HSE predicts that C3HfNbTi [Imm2, #44] has a theoretical energy gap of 0.00 eV. OFR2 gives AlCZr3 [Pm-3m, #221] (same cell size and shape as Ti3AlC) a theoretical energy gap of 0.00 eV. PBEsol+D3(BJ) gives ClCsO2Rb [Cm, #8] a theoretical energy gap of 0.00 eV. MN12-SX predicts that N6Sr [Fddd, #70] (at 7.5 GPa) has a theoretical energy gap of 5.06 eV. vdW-DF3-opt2 predicts that ordered In0.5Ga0.5P0.5Sb0.5 [R3m, #160] has a theoretical energy gap of 0.00 eV. HSE gives Ag2ScBSe4 [I-4] a theoretical energy gap of 2.36 eV. vdW-DF3-opt2 gives IrPtRhTi [Pmmm, #47] a theoretical energy gap of 0.00 eV. Measurements on CaTe (Fm-3m) find an optical gap of 4.1 eV. HSE predicts that calcium monotelluride [P6_3/mmc, #194] has a theoretical energy gap of 2.46 eV.